First-principles data

We ran DFT (LDA) on gallium monophosphide in No. 166 and found that its average volume per atom is 20.1 Å³/atom. When GaP (F-43m) is measured, the volume is 20.24 Å³/atom (diffraction).

When an atomically thin sheet of GeAsSe is calculated with revPBE, the valence band maximum below the vacuum level is 5.57 eV.

We ran DFT-HSE06 on Co3InPbS2 in No. 166 (biaxially strained by -4.5% in the (0001) plane) and found that its calculated band gap E_g is 1.11 eV.

We ran PET-MAD-S 1.6 (machine-learned potential) on Zn2C in No. 58 and found that its average volume per atom is 12.4 Å³/atom.

When ZrAl in No. 123 (+0.8% [001] uniaxial strain) is calculated with revTPSS, the N(E) within ~0.2 eV of E_F is 0.741 states/eV per atom, the average v_F is 4.924 10⁵ m/s, the energy relative to the unstrained structure is 0.497 meV/atom and the σ (uniaxial, tension positive) is 0.858 GPa.

We ran LAK on GaB3N4 in No. 44 (at p = 3 GPa) and found that its calculated E_g^dir is 2.521 eV.

We ran DFT-r2SCAN on cuprite red copper oxide and found that its melting point is 1225 K. Experimentally, it has a melting point of 1229 °C.

We ran PBEsol0 on La4ZnAs4O in No. 215 (biaxially strained by +3% in the (001) plane, cell otherwise fixed) and found that its calculated band gap E_g is 1.10 eV.

We ran PET-OMat-S (machine-learned potential) on Zr2TiNiSi4 in Pm (-2% uniaxial strain along [010]) and found that its energy relative to the unstrained structure is 2.883 meV/atom and its σ (uniaxial, tension positive) is -3.062 GPa.

We ran RPBE on WAl2 in No. 225 (in the TaAl2 lattice) and found that its average v_F is 3.465 10⁵ m/s.

We ran HSE06@PBE on MoSeTe in No. 156 (biaxially strained by +0.75% in the (0001) plane) (remark: doubtful: the step to a band edge, which was taken from another method's bands, may not hold here) and found that its calculated E_g^dir is 0.735 eV.

When BNT in No. 12 (biaxially strained by +1% in the (100) plane) is calculated with DFT-r2SCAN, the first-shell Bi bond distance (max.) is 2.375 Å and the lattice strain perpendicular to the (100) planes is -0.849 %.

We ran DFT (LDA) on Cr2PAs in P-6m2 and found that its magnetization M is 1.13 Bohr magnetons per atom.

When MgAl3 in No. 65 is calculated with DFT-PBEsol, the N(E) within ~0.2 eV of E_F is 0.386 states/eV per atom.

We ran RPBE on AlB2-type niobium diboride (+1.5% [1-100] uniaxial strain) and found that its N(E) within ~0.2 eV of E_F is 0.348 states/eV per atom, its average v_F is 7.902 10⁵ m/s, its energy relative to the unstrained structure is 3.407 meV/atom and its σ (uniaxial, tension positive) is 7.260 GPa.

When CdZnSSe in P3m1 is calculated with DFT-r2SCAN, the electron effective mass is 0.14 m_0.

When TaNbRu2 in No. 99 (at p = 4 GPa) is calculated with DFT-PBEsol, the average volume per atom is 15.3 Å³/atom.

We ran PET-OMat-S (machine-learned potential) on Al2SbAs in P3m1 (remark: without LO-TO splitting) and found that its top zone-centre optical mode is 343 cm^-1.

When Ni4GeSi in No. 187 is calculated with DFT-PBEsol, the N(E) within ~0.2 eV of E_F is 0.588 states/eV per atom.

When PtCoSi in No. 6 is calculated with RPBE, the magnetization M is 0.31 Bohr magnetons per atom.

We ran DFT-PBEsol on zirconium orthogermanate in No. 13 and found that its average of the 6 shortest interatomic distances from the Ge site is 1.929 Å.

When Pb3SnNb2O9 in No. 123 is calculated with vdW-DF-cx, the N(E) within ~0.4 eV of E_F is 0.293 states/eV per atom.

We ran rev-vdW-DF2 on PbSnCl4 in No. 166 and found that its lowest optical phonon frequency at Γ (imaginary shown as negative) is 21.43 cm^-1.

When potassium iodide in No. 194 (at p = 2 GPa) is calculated with PBE+D3(BJ), the calculated band gap E_g is 4.17 eV. When KI (Fm-3m) at ambient pressure is measured, the band gap is 6.32 eV (from Wannier series limit, n=1 and 2 lines, optical exciton series).

We ran DFT (LDA) on Ge2SSe in No. 26 and found that its average volume per atom is 20.1 Å³/atom.

When indium monoantimonide is calculated with SevenNet-l3i5 (machine-learned potential), the compression modulus is 38 GPa. Experiment gives it a bulk modulus of 47.4 GPa (zincblende).

We ran DFT-PBEsol on Mo3Al8 in No. 12 (-3% [010] uniaxial strain) and found that its N(E) within ~0.4 eV of E_F is 0.241 states/eV per atom, its energy relative to the unstrained structure is 8.552 meV/atom and its σ (uniaxial, tension positive) is -6.091 GPa.

We ran DFT-PBE on ZnB4In in No. 47 and found that its N(E) within ~0.2 eV of E_F is 0.142 states/eV per atom.

When Si5Ge3 in No. 215 (-2.25% strain along [110], no Poisson relaxation) is calculated with DFT-PBEsol, the lowest optical phonon frequency at Γ (imaginary shown as negative) is 86.98 cm^-1.

When Cd2Zn3Te5 in R3m is calculated with DFT (LDA), the electron effective mass is 0.07 m_0.

When K3ZnCl5 in I4/mcm is calculated with DFT-PBE (remark: doubtful: it includes the strain energy of another functional's geometry), the ΔE_f is -1.74 eV per atom.

We ran DFT-PBEsol on Li3TaO4 in Pmn21 (+1% uniaxial strain along [001]) and found that its electron effective mass is 0.67 m_0.